DFT results

Task: estimate the GLLB-SC result for tetragonal hafnia (P = 7.5 GPa).
Answer: calculated minimum direct band gap 7.916 eV
In the lab, HfO2 (phase not stated) at ambient pressure shows a smallest direct gap of 5.9 eV.

Q: What does DFT (r2SCAN) give for Li2InAlS2Se2 (P1)?
A: The lowest ω_opt(Γ) (< 0 if imaginary) is 84.04 cm⁻¹.

Q: What does AM05 give for orthorhombic WRh2Cu (Pmmm, #47)?
A: The cell volume per atom is 13.5 Å3/atom.

Q: What does DFT (r2SCAN) give for tetragonal BaPtGaSn2 (I4mm, #107)?
A: The ab-plane electron-phonon resistivity at 300 K is 29.13 μΩ cm, the phonon contribution to the c-axis resistivity at 300 K is 21.51 μΩ cm, the e-ph coupling constant is 0.375 and the electron MFP at 300 K is 10.95 nm.

Task: estimate the hybrid DFT (HSE06) result for cubic Li2CuP (F-43m, #216) (with the lattice vectors of Li2CuAs).
Answer: calculated electronic band gap 1.78 eV

Task: estimate the SevenNet-0 (machine-learned potential) result for tetragonal Nb6Mn4AgPd (I4/mmm, #139).
Answer: VRH shear modulus G 50.40 GPa, Young's modulus E in the Hill approximation 138.5 GPa, maximum zone-centre vibrational frequency of the computational cell 241.3 cm⁻¹, ΔH_mix relative to Nb3Mn2Pd (P4/mmm) and Nb3Mn2Ag (P4/mmm) -0.679 meV atom⁻¹, VRH Poisson's ratio 0.374 and polycrystalline P-wave velocity 5.348 km s⁻¹

Q: What does PBEsol+D3(BJ) give for rock-salt cadmium sulphide (Fm-3m, #225) (uniaxial [111] strain of +0.5%)?
A: The cell volume per atom is 19.0 Å3/atom.
Experimentally, unstrained CdS (F-43m) has a volume of 24.81 Å³/atom (diffraction).

Q: What does hybrid DFT (HSE06) give for cubic GaAl3N4 (P-43m, #215) ((111) plane strained biaxially by +1.5%)?
A: The calculated electronic band gap is 4.50 eV.
In experiments on Al0.75Ga0.25N (alloy, wurtzite, P63mc), the band gap is 5.25 eV (film, 300 K, deep-UV photoluminescence).